Calculated properties

At the DFT-PBE level, α-Zr (under biaxial strain of +1% in the (10-10) plane) shows an atomic volume of 23.7 A^3/atom. In the lab, unstrained Zr (P63/mmc) shows a volume of 23.28 Å³/atom (diffraction).

At the DFT-PBE level, thortveitite-type Mn2V2O7 (uniaxial ε_[010] = +2.4%, ε_⊥ = 0) shows a net magnetic moment μ of 0.91 μB/atom.

According to DFT (LDA), ordered In0.25Ga0.75Se0.5S0.5 (P3m1, no. 156) has a theoretical E_g^dir of 0.614 eV.

According to WC, ordered Mg0.25Zn0.75O (Amm2, no. 38) (uniaxial ε_[010] = -3%, ε_⊥ = 0) has an elastic strain energy of 5.829 meV/atom and a uniaxial stress σ (positive in tension) of -5.331 GPa.

According to DFT-PBE, FeRh4Ge3 (iron rhodium germanide) (Pbam, no. 55) has a net magnetic moment μ of 0.30 μB/atom.

At the mBJ level, ordered Hf0.25Zr0.5Ti0.25O2 (C222, no. 21) (under biaxial strain of -3% in the (001) plane) shows a m_e* of 1.17 m0.

At the WC level, ordered Al0.5Ga0.5BP2 (P-42m, no. 111) shows an atomic volume of 15.7 A^3/atom.

According to PW91, Ta2Nb5C7 (tantalum niobium carbide) (C2/m, no. 12) (C2/m ordering, 33% unlike pairs) has a DOS near E_F (about ±0.4 eV) of 0.350 states/eV per atom.

According to DFT-PBEsol, LaLuO3 (lanthanum lutetium oxide) (P21/m, no. 11) (under biaxial strain of +1.2% in the (100) plane) has an elastic strain energy of 2.838 meV/atom and a mean in-plane stress σ_∥ (positive = tensile) of 2.814 GPa.

At the DFT-PBE level, ZrCo6Ge6 (P6/mmm) shows a DOS near E_F (about ±0.4 eV) of 0.766 states/eV per atom.

At the DFT-PBE level, Cd3F2Br4 (I4/mmm, no. 139) shows an atomic volume of 31.6 A^3/atom.

At the RPBE level, TaSiC2 (P3m1) shows an atomic volume of 12.6 A^3/atom.

At the DFT (r2SCAN) level, BaSi6N8 (Imm2, no. 44) shows a direction-averaged hole mass m_h (harmonic mean) of 1.686 m0.

According to DFT-PBEsol, intermetallic LiLaIn6 (P4/mmm, no. 123) has a longest La–X distance (X = first-shell neighbor) of 3.348 Å.

According to DFT-PBEsol, intermetallic MoAg (P4/mmm, no. 123) (+2.4% biaxial strain parallel to (001), zero out-of-plane strain) (remark: doubtful) has an elastic strain energy of 26.05 meV/atom.

According to GW (G0W0@PBE), AgCl (silver chloride) (F-43m, no. 216) (ε_[110] = +2%, uniaxial) has a theoretical E_g^dir of 2.790 eV. In experiments on unstrained AgCl (Fm-3m), the smallest direct gap is 5.1 eV (roughly, at an unstated temperature, from the absorption edge).

At the DFT-PBEsol level, Ga2AlAs3 (gallium aluminum arsenide) (Imm2, no. 44) shows a lowest optical phonon frequency at Γ (imaginary shown as negative) of 74.68 cm-1.

According to DFT (LDA), intermetallic MnFePtNi5 (Immm, no. 71) has a DOS near E_F (about ±0.4 eV) of 0.983 states/eV per atom, a spin polarisation near the Fermi level of -15.92 % and a largest atomic spin magnetic moment of 3.183 Bohr magnetons.

At the PBE+D3(BJ) level, ordered W0.5Mo0.5S2 (P-3m1, no. 164) (under biaxial strain of +1.5% in the (0001) plane) shows an out-of-plane strain ε_⊥ for the (0001) orientation of -0.492 %.

At the DFT-PBEsol level, PbS (lead sulfide) (Fm-3m, no. 225) (lattice parameters set to BaS values) shows a theoretical E_g^dir of 0.784 eV. Measurements on unstrained PbS (rocksalt, Fm-3m) find a smallest direct gap of 0.41 eV (300 K, direct).

At the DFT (LDA) level, intermetallic Ni2Al5 (I4/mmm, no. 139) (ε_[110] = -1.2%, uniaxial) shows a DOS near E_F (about ±0.2 eV) of 0.313 states/eV per atom and a uniaxial stress σ (positive in tension) of -1.852 GPa.

At the SCAN level, PbSbO3 (Pm-3m) shows an atomic volume of 14.3 A^3/atom.

According to rev-vdW-DF2, HfNb3Si4 (Pm) has an atomic volume of 15.9 A^3/atom.

At the DFT (r2SCAN) level, Pb2CdCl6 (P3m1) (remark: doubtful: it includes the strain energy of another functional's geometry) shows a heat of formation of -1.31 eV per atom.